A Fe substitutional on Si in CsCl-type CoSi (1 in 16) was studied in r2SCAN, where its a-axis lattice constant equals 2.767 Å, its ⟨d⟩ from the doped site to its 8 NNs equals 2.432 Å and its per-atom volume change ΔV/V_0 equals 0.466 %.
Within r2SCAN, a C substitutional on N (site 1 of 4) in Hf3Ti4N7 (#166) (4.76% C) is found to have an a-axis lattice constant of 3.104 Å, a c lattice constant of 52.74 Å, a ⟨d⟩ from the doped site to its 6 NNs of 2.173 Å and a per-atom volume change ΔV/V_0 of 0.371 %.
Ni6SnSe2 (#107) was studied in r2SCAN, where its a-axis lattice constant equals 3.665 Å, its c lattice constant equals 18.56 Å, its crystal density equals 8.373 g/cm3, its mean NN distance equals 2.394 Å and its shortest interatomic distance equals 2.278 Å.
Within r2SCAN, a Hg substitutional on Al in In5AlP4As2 (#6) (1 in 4) is found to have an a-axis lattice constant of 5.920 Å, a b lattice parameter of 4.175 Å, a c lattice constant of 12.55 Å, a ⟨d⟩ from the doped site to its 4 NNs of 2.589 Å and a per-atom volume change ΔV/V_0 of 0.826 %.
Within r2SCAN, In substituting for Zn (9-fold site) in LaRh2Zn5 (Immm) (1 in 20) is found to have an a-axis lattice constant of 4.010 Å, a b lattice parameter of 7.551 Å, a c lattice constant of 9.323 Å, a ⟨d⟩ from the doped site to its 9 NNs of 2.826 Å and a per-atom volume change ΔV/V_0 of 1.416 %.
Ba2Mg3Pt2 (#12) was studied in r2SCAN, where its a-axis lattice constant equals 11.76 Å, its b lattice parameter equals 4.370 Å, its c lattice constant equals 8.143 Å, its crystal density equals 6.603 g/cm3, its mean NN distance equals 2.898 Å and its angle between the a and c axes of the conventional cell equals 117.5 °.
ScTi3 (Pmmn) was studied in r2SCAN, where its a-axis lattice constant equals 4.707 Å, its b lattice parameter equals 6.059 Å and its c lattice constant equals 5.285 Å.
Within r2SCAN, AgCuPS4 (#82) is found to have an a-axis lattice constant of 5.929 Å and a c lattice constant of 8.613 Å.
Within r2SCAN, HfNi3 (Pmmn) is found to have an a-axis lattice constant of 4.137 Å, a b lattice parameter of 5.201 Å, a c lattice constant of 4.722 Å, a crystal density of 11.59 g/cm3, a mean NN distance of 2.510 Å and a mean separation ⟨d⟩ between nickel and its 12 closest neighbors of 2.615 Å.
A Pt substitutional on Ni (site 3 of 5) in Ni7Cu5 (#25) (1 in 21) was studied in r2SCAN, where its a-axis lattice constant equals 2.496 Å, its b lattice parameter equals 7.514 Å, its c lattice constant equals 7.056 Å, its ⟨d⟩ from the doped site to its 12 NNs equals 2.549 Å and its per-atom volume change ΔV/V_0 equals 1.527 %.
A Sn substitutional on In in LiCd2InTe4 (#121) (1 in 4) was studied in r2SCAN, where its a-axis lattice constant equals 6.556 Å, its c lattice constant equals 12.88 Å, its ⟨d⟩ from the doped site to its 4 NNs equals 2.932 Å and its per-atom volume change ΔV/V_0 equals 0.618 %.
A Fe substitutional on Al in Rh2NiAl (#123) (1 in 8) was studied in PBEsol, where its a-axis lattice constant equals 4.048 Å, its c lattice constant equals 3.065 Å, its ⟨d⟩ from the doped site to its 8 NNs equals 2.546 Å and its per-atom volume change ΔV/V_0 equals -0.046 %.
A Zn substitutional on Ni (site 3 of 3) in ScNi7 (#187) (1 in 21) was studied in PBEsol, where its a-axis lattice constant equals 5.049 Å, its c lattice constant equals 4.116 Å, its ⟨d⟩ from the doped site to its 12 NNs equals 2.549 Å and its per-atom volume change ΔV/V_0 equals 0.863 %.
Cl substituting for Se (5-fold site) in RbSnSe2S (P-1) (1 in 12) was studied in r2SCAN, where its a-axis lattice constant equals 6.936 Å, its b lattice parameter equals 6.982 Å, its c lattice constant equals 8.049 Å, its ⟨d⟩ from the doped site to its 2 NNs equals 2.891 Å and its per-atom volume change ΔV/V_0 equals -0.990 %.
As measured, Tl2ZnI4 (P21) has a = 7.661, b = 7.971 Å (diffraction, on the paper's own axes). Tl2ZnI4 (#4) was studied in r2SCAN, where its a-axis lattice constant equals 7.835 Å, its b lattice parameter equals 8.171 Å and its c lattice constant equals 9.409 Å.
An Au substitutional on Co in FeCoHfSi2 (#119) (1 in 5) was studied in PBEsol, where its a-axis lattice constant equals 3.765 Å, its c lattice constant equals 9.468 Å, its ⟨d⟩ from the doped site to its 4 NNs equals 2.388 Å and its per-atom volume change ΔV/V_0 equals 2.411 %.